First-principles data

Within r2SCAN meta-GGA, O_i in Ta5Ge2Si in #140 is found to have a binding energy of one added O atom of 2.46 eV, a volume that one added O atom takes up of 9.7 Å³ and a change of the cell's net moment with one O atom added of 0.00 μB.
Within r2SCAN meta-GGA, chromium germanium carbide (Cr2GeC) in #166 is found to have a formation energy of 0.0 eV per atom.
Within r2SCAN meta-GGA, Zr5AgIn3 in #193 is found to have a bulk modulus of 103 GPa.
Within r²SCAN+U, K2VO(P2O7) in #19 is found to have a computed band gap once filled with Li of 1.94 eV.
Si3O3(PO4)2 in #1 was studied in HSE06 hybrid DFT, where its computed band gap equals 7.2 eV.
SrSi4O9 in #4 was studied in r2SCAN meta-GGA, where its bulk modulus equals 45 GPa.
Ti15TeO32 in P1 was studied in r2SCAN meta-GGA, where its bulk modulus equals 181 GPa.
Zr30BeIn4CBi18 in #157 was studied in r2SCAN meta-GGA, where its bulk modulus equals 100 GPa.
Within r²SCAN+rVV10, In3PS3 in #31 is found to have a net magnetic moment of 0.0 μB per atom.
Within r2SCAN meta-GGA, NaBaZrSbO6 in P42/mmc is found to have a bulk modulus of 169 GPa.
the Mg4CdV3F16(1 0 0) surface in #44 was studied in r²SCAN+U, where its surface energy equals 0.7 J/m².
LaRu2Si in #141 was studied in r²SCAN+rVV10, where its net magnetic moment equals 0.0 μB per atom.
CsTi50 in #87 was studied in DFT (PBEsol), where its net magnetic moment equals 0.0 μB per atom.
Within r²SCAN+rVV10, MgCdBe2Te4 in #7 is found to have a net magnetic moment of 0.0 μB per atom.
The (100) surface of TiMoN2 in Pmm2 was studied in r2SCAN meta-GGA, where its surface energy equals 3.1 J/m².
Within r2SCAN meta-GGA, AlB2-type yttrium diboride is found to have a volume of 12 Å³ per atom. As measured, it has a volume of 11.98 Å³/atom (diffraction).
Within r2SCAN meta-GGA, Na9O3(PO4) in #87 is found to have a net magnetic moment of 0.0 μB per atom.
Within r2SCAN meta-GGA, the (011) surface of LaDy5Al6O18 in Pmc21 (remark: may be polar) is found to have a surface energy of 1.9 J/m².
Within r2SCAN meta-GGA, the (210) surface of Cu3AlTe3 in Pnma is found to have a surface energy of 0.3 J/m².
Within r²SCAN, with faces that a learned potential relaxed and DFT didn't, CaV3Sb4 in #69 is found to have a formation energy of a 5 nm particle, from slabs that a learned potential relaxed and DFT didn't of -0.273 eV per atom.
ScAlN2 in #186 was studied in r2SCAN meta-GGA, where its bulk modulus equals 183 GPa.
F_O in CsNaLiAlO3 in #9 was studied in the study of a defect in HSE06 (on r²SCAN's structures), where its defect's donor level by HSE06, below the conduction-band bottom equals 0.08 eV and its defect's deepest level by HSE06, from the nearer band edge equals 0.08 eV.
Within r²SCAN+rVV10, zinc fluorosilicate (ZnSiF6) in #148 is found to have a density of 4.05 g/cm³, an energy above competing phases of -46 meV/atom and a cohesive energy of 4.60 eV/atom.
Within r2SCAN meta-GGA, Ni16Pt15AuGe7Si24B in #1 is found to have a shear modulus of 75 GPa and a Young's modulus of 197 GPa.
Ba8Pd15B in #160 was studied in r2SCAN meta-GGA, where its formation energy equals -0.6 eV per atom.
Ag11Mo(PO4)4 in I-4 was studied in r2SCAN meta-GGA, where its density equals 6.29 g/cm³, its energy above competing phases equals 181 meV/atom, its cohesive energy equals 4.21 eV/atom and its states at Fermi level equals 0.07 per eV per atom.
Zr6Tc3Ni13Si7 in #160 was studied in r2SCAN meta-GGA, where its net magnetic moment equals 0.0 μB per atom.
Within r²SCAN+rVV10, RbSc7Ta2B16O2 in #10 is found to have a volume of 10 Å³ per atom.
MoFeSn in #216 was studied in r2SCAN meta-GGA, where its volume equals 17 Å³ per atom.
the Zn2Sn2AsP3(0 0 1) surface in #5 was studied in r2SCAN meta-GGA, where its surface energy equals 0.8 J/m².
Within r2SCAN meta-GGA, Nb3IrB4 in #47 is found to have a formation energy of -0.7 eV per atom.
Within r2SCAN meta-GGA, MgTiO2 in #194 is found to have a shear modulus of 169 GPa and a Young's modulus of 400 GPa.